DFT results

MgAl2Se4 (R-3m, no. 166); HSE06+D3; total magnetic moment per atom: 0.0 μ_B/atom
ordered GeTe0.25Se0.75 (P63mc, no. 186); r2SCAN+rVV10; shear modulus of elasticity: 21 GPa; tensile modulus: 52 GPa
MoIrPt2 (C2/m); r²SCAN; energy above the convex hull of competing phases: 62 meV/atom; DOS at the Fermi level: 0.62 per eV per atom
La5Al3Ti3O18 (P-1, no. 2), (11-2) facet; r²SCAN; surface energy γ: 1.3 J/m^2
KLuO2 (R-3m, no. 166); HSE; calculated band gap Eg: 5.5 eV
BaNi2P4 (Fddd, no. 70), (101) facet, spin-paired calculation; r²SCAN; surface energy γ: 0.7 J/m^2
Cs2TlAgCl6 (Fm-3m, no. 225); r2SCAN+rVV10; calculated density: 4.52 g/cm^3; energy above the convex hull of competing phases: -29 meV/atom; cohesion energy: 3.05 eV atom⁻¹
LaMg2PN4 (P3121); r²SCAN; shear modulus of elasticity: 83 GPa; tensile modulus: 207 GPa
Cs2Rb2BaSrTh2O8 (Pma2, no. 28); r²SCAN; total magnetic moment per atom: 0.0 μ_B/atom
La4HfIr3O14 (R-3m, no. 166), (10-11) facet; r²SCAN; surface energy γ: 1.1 J/m^2
Sc2MoSi2 (C2/m, no. 12); r²SCAN; shear modulus of elasticity: 69 GPa; tensile modulus: 172 GPa
vanadium pentoxide (Imm2, no. 44); r2SCAN+U; calculated Eg^dir: 1.48 eV; vs measured: V2O5 (Pmmn): smallest direct gap 2.3 eV (powder, diffuse reflectance)
SnGe2O6 (P42/mnm, no. 136); HSE; calculated Eg^dir: 3.16 eV; calculated band gap in the presence of spin-orbit coupling: 3.16 eV
BaPdO3 (P63/mmc); r²SCAN; bulk modulus: 116 GPa
KTa14Nb8Bi4 (P4/mmm, no. 123); r²SCAN; shear modulus of elasticity: 29 GPa; tensile modulus: 77 GPa
GaTi2VO8 (Cmce, no. 64), (001) facet; HSE06, with the vacuum from r2SCAN+rVV10; electron affinity χ of the lowest-energy surface calculated with HSE06: 5.93 eV
Zn4PS2Br (Pc, no. 7), (010) facet; r²SCAN; surface energy γ: 0.3 J/m^2
zirconium nickel tin half-Heusler; r2SCAN+rVV10; E_form: -0.8 eV atom⁻¹
cubic perovskite thallium manganese fluoride; r2SCAN+U; E_form: -2.6 eV atom⁻¹
sodium trisilicate (Cmc21, no. 36); HSE; calculated band gap Eg: 6.5 eV
NaNi2CoO6 (P2/m, no. 10); r2SCAN+U+rVV10; average volume per atom: 11 Å3/atom
KCu4Se3 (P4/mmm, no. 123), (102) facet; r²SCAN; work function φ: 4.6 eV
NaSiB3 (R-3m); a learned potential, on slabs that it relaxed and DFT didn't; area-weighted surface energy of the Wulff shape (MLIP-relaxed slabs, no DFT relaxation): 1.71 J/m^2; area fraction of the dominant facet family in the Wulff shape (MLIP-relaxed slabs, no DFT relaxation): 40 %; Wulff shape flatness (MLIP-relaxed slabs, no DFT relaxation): 1.39; elongation of the Wulff polyhedron based on surface slabs relaxed by a machine-learned force field instead of DFT: 1; Wulff shape sphericity (MLIP-relaxed slabs, no DFT relaxation): 0.90
Sc2GeTe (R-3m, no. 166), (10-17) facet; r²SCAN; surface energy γ: 0.8 J/m^2
Cs12Ag5BiAuTa5Te20Se4 (F222, no. 22); r²SCAN; total magnetic moment per atom: 0.0 μ_B/atom
CuAlBPN4 (I-4, no. 82), (110) facet; r²SCAN (remark: may be polar); surface energy γ: 2.2 J/m^2
WRh4Zn3 (P4/mmm); r²SCAN; total magnetic moment per atom: 0.0 μ_B/atom
Ca2LaYGa2O8 (Pmc21, no. 26); r2SCAN+U, scaled to measurement; Mn²⁺ luminescence energy from r2SCAN+U: 2.05 eV
Mn13Ge2 (P-1, no. 2), (100) facet; r²SCAN; surface energy γ: 1.3 J/m^2
lithium thiogallate (P-4m2, no. 115); r2SCAN+rVV10; calculated band gap Eg: 2.7 eV; vs measured: LiGaS2 (Pna21): band gap 4.15 eV
Zn5BeGa2Al10O24 (C2, no. 5); r²SCAN; bulk modulus: 212 GPa
Pb8Ti15TcO39N (Cm); r2SCANh (remark: the magnetic order is undecided); maximum on-site magnetic moment: 0.83 Bohr magnetons; saturation magnetisation μ_0M_s: 0.03 T